Calculated properties

Q: What does vdW-DF2 give for TiSn3Se8 (space group P2/m) (+0.75% biaxial strain in the (100) plane) (remark: doubtful: it relaxed to a cell whose proportions differ from the given one's by over 8%)?
A: The density of states within about 0.4 eV of the Fermi level is 0.633 states/eV per atom, the energy relative to the unstrained cell is 0.575 meV/atom and the mean in-plane stress, positive in tension is 0.455 GPa.

Task: estimate the vdW-DF result for TaSi5Ge6 (space group #115) (at 2 GPa).
Answer: density of states within about 0.4 eV of the Fermi level 0.307 states/eV per atom

Task: estimate the GGA-PBEsol result for ordered MoGe0.5Si1.5 (space group #39).
Answer: density of states within about 0.4 eV of the Fermi level 0.140 states/eV per atom

Task: estimate the GGA-PBE result for Co2FeAl (space group Cmcm).
Answer: density of states within about 0.4 eV of the Fermi level 0.457 states/eV per atom, spin polarisation near the Fermi level 1.23 % and largest spin moment on one atom 2.742 μB
In experiments on CoFe0.5Al0.5 (Pm-3m), the ordered moment is 2.68 μB (film, 10 nm, for Fe, 300 K, XMCD sum rules).

Q: What does GGA-PBEsol give for HfZr2NbO8 (space group #166) (remark: doubtful)?
A: The density of states within about 0.4 eV of the Fermi level is 0.318 states/eV per atom.

Task: estimate the GGA-PBEsol result for ordered ScTa0.5Nb0.5Ru2Si2 (space group #6) (+1.12% shear strain between [001] and [100]).
Answer: density of states within about 0.4 eV of the Fermi level 0.576 states/eV per atom

Q: What does GGA-PBEsol give for ordered Ta5Ge1.5Si1.5 (space group #42) (+0.8% uniaxial strain along [100])?
A: The density of states within about 0.4 eV of the Fermi level is 0.378 states/eV per atom.

Task: estimate the r²SCAN result for Zr4Nb3N7 (space group #12).
Answer: density of states within about 0.4 eV of the Fermi level 0.307 states/eV per atom

Q: What does GGA-PBEsol give for HfTaCN (space group #31)?
A: The density of states within about 0.4 eV of the Fermi level is 0.573 states/eV per atom and the energy relative to the P3m1 order with 25% unlike pairs is -8.122 meV/atom.

Q: What does optB88-vdW give for Zr3NbTi4Si8 (space group Pmm2)?
A: The density of states within about 0.4 eV of the Fermi level is 0.566 states/eV per atom.

Task: estimate the r²SCAN result for IrNi3Si4 (space group Cc) (-0.8% uniaxial strain along [001]).
Answer: density of states within about 0.4 eV of the Fermi level 0.257 states/eV per atom, energy relative to the unstrained cell 0.705 meV/atom and uniaxial stress, positive in tension -2.223 GPa

Q: What does GGA-PBEsol give for Ba2Ti2Fe2As4O (space group I4/mmm) (+2.25% shear strain between [001] and [110])?
A: The density of states within about 0.4 eV of the Fermi level is 0.659 states/eV per atom, the energy relative to the unstrained cell is 1.363 meV/atom and the shear stress is 1.015 GPa.

Q: What does LDA (VWN) give for Mg10InPb (space group #189)?
A: The density of states within about 0.4 eV of the Fermi level is 0.426 states/eV per atom.

Q: What does GGA-PBE give for VWO5 (space group #25) (+3% biaxial strain in the (001) plane)?
A: The density of states within about 0.4 eV of the Fermi level is 0.265 states/eV per atom, the spin polarisation near the Fermi level is 27.87 %, the largest spin moment on one atom is 0.630 μB, the energy relative to the unstrained cell is 29.97 meV/atom and the mean in-plane stress, positive in tension is 11.76 GPa.

Q: What does r²SCAN give for Hf3NbO8 (space group #38)?
A: The density of states within about 0.4 eV of the Fermi level is 0.308 states/eV per atom.

Q: What does GGA-PBEsol give for Ru2Ga (space group #65) (on the lattice of Fe2Ga)?
A: The density of states within about 0.4 eV of the Fermi level is 0.789 states/eV per atom.

Q: What does GGA-PBE give for RuCo2Ni2Si10 (space group #166) (+2% biaxial strain in the (0001) plane, other dimensions held)?
A: The density of states within about 0.4 eV of the Fermi level is 0.294 states/eV per atom.

Task: estimate the GGA-PBEsol result for Hf2Ti3NbN6 (space group Cm).
Answer: density of states within about 0.4 eV of the Fermi level 0.373 states/eV per atom

Q: What does GGA-PBEsol give for Fe3Co6InAl2 (space group #71) (-2.4% biaxial strain in the (001) plane)?
A: The density of states within about 0.4 eV of the Fermi level is 0.510 states/eV per atom, the spin polarisation near the Fermi level is -14.19 %, the largest spin moment on one atom is 2.712 μB and the mean in-plane stress, positive in tension is -10.97 GPa.

Task: estimate the GGA-PBE result for Co5Pd3Pb2Ge2 (space group #25) (at 4.5 GPa).
Answer: density of states within about 0.4 eV of the Fermi level 0.966 states/eV per atom, spin polarisation near the Fermi level -25.17 % and largest spin moment on one atom 1.166 μB

Q: What does r²SCAN give for ZnIn2P2I2 (space group #160)?
A: The density of states within about 0.4 eV of the Fermi level is 0.311 states/eV per atom.

Q: What does GGA-PBE give for Hf5ZrCN5 (space group #8) (-2.4% uniaxial strain along [001])?
A: The density of states within about 0.4 eV of the Fermi level is 0.281 states/eV per atom.

Q: What does GGA-PBE give for TiMo2SnS8 (space group #12) (+2.25% uniaxial strain along [100], other dimensions held)?
A: The density of states within about 0.4 eV of the Fermi level is 0.479 states/eV per atom.

Task: estimate the r²SCAN result for InCu3O2 (space group #51).
Answer: density of states within about 0.4 eV of the Fermi level 0.133 states/eV per atom

Task: estimate the AM05 result for bilayer iridate Sr3Ir2O7 (space group #139).
Answer: density of states within about 0.4 eV of the Fermi level 0.538 states/eV per atom

Q: What does GGA-PBEsol give for ordered Ta0.5Nb0.5Co2 (space group #166)?
A: The density of states within about 0.4 eV of the Fermi level is 1.459 states/eV per atom, the spin polarisation near the Fermi level is -3.01 % and the largest spin moment on one atom is 0.143 μB.

Task: estimate the r²SCAN result for RuIrCo (space group P3m1) (+2% uniaxial strain along [11-20]).
Answer: density of states within about 0.4 eV of the Fermi level 1.050 states/eV per atom and largest spin moment on one atom 1.889 μB

Q: What does GGA-PBEsol give for W6MoN7 (space group #187) (+2% biaxial strain in the (11-20) plane)?
A: The density of states within about 0.4 eV of the Fermi level is 0.535 states/eV per atom and the mean in-plane stress, positive in tension is 14.93 GPa.

Q: What does r²SCAN give for Ag5CuSn6 (space group #164) (-1.5% biaxial strain in the (0001) plane)?
A: The density of states within about 0.4 eV of the Fermi level is 0.341 states/eV per atom and the mean in-plane stress, positive in tension is -2.094 GPa.

Task: estimate the GGA-PBEsol result for Ta2NbV3N6 (space group #174) (+1% biaxial strain in the (0001) plane) (remark: doubtful: the average over energy may be far from the value at the Fermi level itself, and can even change the other way).
Answer: density of states within about 0.4 eV of the Fermi level 0.237 states/eV per atom

Q: What does AM05 give for ordered Hf0.25Zr0.25Ti0.5Si2 (space group #38) (-2% biaxial strain in the (001) plane)?
A: The density of states within about 0.4 eV of the Fermi level is 0.260 states/eV per atom.

Q: What does GGA-PBE give for Li2Ti3NbO8 (space group R-3m)?
A: The density of states within about 0.4 eV of the Fermi level is 0.426 states/eV per atom.